Calculated properties

crystal; symmetry; functional; V/N [Å³ per atom]; experimental value
Ag2Se; P63/m; DFT-r2SCAN; 28.6; Ag2Se (P212121): volume = 19.86 Å³/atom (290 K, diffraction)
CsTc3Te3; P63/m; DFT-PBEsol; 27.7; -